Calculated properties

Crystal, Symmetry, System, Theory, Remark, Bulk modulus B [GPa], observed
WSi, P-6m2, -, PET-OMAD-S (machine-learned potential), -, 222, -
ε-FeSi, P213, at 16 GPa, PET-OMAD-S (machine-learned potential), -, 297, "FeSi (B20, P213) at ambient pressure: bulk modulus = 172 GPa (powder, X-ray diffraction in multianvil apparatus)"
tetragonal TaP, "I4₁md, #109", -, DFT-PBEsol, -, 220, bulk modulus = 225 GPa (synchrotron XRD in a diamond anvil cell)
rock-salt BaTe, -, +1% biaxial strain in the (110) plane, DFT-PBEsol, -, 30, "unstrained BaTe (NaCl type, Fm-3m): bulk modulus = 30.5 GPa (mean cation polyhedral modulus, equals crystal's by symmetry)"
tetragonal Nb₂Hf₂C₃, "I4/mmm, #139", -, DFT-PBEsol, -, 238, -
CdZnSe2, P-4m2, -, PET-OMAD-S (machine-learned potential), -, 56, -
tetragonal ZrH₂, -, -, PET-MAD-S 1.6 (machine-learned potential), doubtful: it relaxed to a cell whose proportions differ from the given one's by over 8%, 95, "bulk modulus = 119 GPa (body-centred tetragonal, powder, synchrotron X-ray diffraction in diamond anvil cell)"
KF, Fm-3m, at 15 GPa, PET-OMAD-S (machine-learned potential), -, 97, "KF (carobbiite, Fm-3m) at ambient pressure: bulk modulus = 29.3 GPa (static compression)"
cristobalite-type BAsO4, I-4, -, DFT-PBEsol, -, 52, "bulk modulus = 49 GPa (powder, high-pressure X-ray diffraction)"
cubic ordered Hf₀.₂₅Zr₀.₇₅N, "Pm3̄m, #221", -, DFT-PBEsol, -, 276, -
hexagonal KAuTe, "P6₃/mmc, #194", -, PET-OMAD-S (machine-learned potential), -, 30, -
zircon-type LuVO4, I41/amd, at 6 GPa, DFT-PBEsol, -, 176, "LuVO4 (I41/amd): bulk modulus = 147 GPa (powder, high-pressure X-ray diffraction in methanol-ethanol)"